Crystal  Space group  Case  Theory  Remark  Result  measured
In3GaAs2Sb2  Cm  -  r²SCAN  -  shortest interatomic contact 2.464 Å  -
γ-lithium aluminate(001) slab  -  6.3 Å thick film  PBEsol  -  theoretical minimum direct energy gap 3.856 eV  -
beta-BaZn2As2  I4/mmm  neutral As vacancy, 25-atom cell, from the pure elements  PBE  doubtful: it includes the strain energy of another functional's geometry  E_f 1.9 eV  -
6R-tantalum disulfide  R3m  2D slab, 3-layer  r²SCAN  -  work function φ 5.2 eV  TaS2 (P63/mmc): work function 5.6 eV
AlAg(11-20) slab  P-6m2  5.8 Å thick film  PBE  -  electronic DOS in a window of about ±0.2 eV centered on the Fermi energy 0.317 states/eV per atom  -
PbCsI2Br  P4/mmm  -  PBEsol+D3  -  theoretical band gap E_g 1.1 eV  -
CuAu-ordered Ga2AsP  P-4m2  -  GFN1-xTB (tight binding)  -  Γ-point frequency of the computational cell's topmost phonon branch 300.0 cm⁻¹; excess enthalpy over a mechanical mixture of F-43m GaAs and F-43m GaP -20.54 meV/atom  -
TiOBr  Pmmn  sheet, 1 layer  LDA  -  work function φ 5.1 eV  -
Pt6STe5  Cm  -  PET-MAD-S 1.6 (machine-learned potential)  -  V/N 23 A^3/atom  -
LaTe3  Cmcm  -  PBE+D3(BJ)  -  ΔE_f -1.1 eV/atom  -
rock-salt HfC  Fm-3m  Si substituting for C, 1 in 27  r²SCAN  doubtful  energy of substitution 3.3 eV  -
Zn4MgS5  I-4  -  MACE-MPA-0 (machine-learned potential)  without LO-TO splitting  maximum zone-center phonon frequency (no LO-TO splitting) 328 cm⁻¹  -